DFT results

Hf₂Ge (I4/mcm, no. 140) / HSE06 hybrid DFT / volume per atom 19.3 A^3/atom
CsCl-type RhIn, +1% (110) biaxial strain / SevenNet-0 (machine-learned potential) / volume per atom 17.2 A^3/atom [experiment: unstrained RhIn (Pm-3m): volume = 16.32 Å³/atom (diffraction)]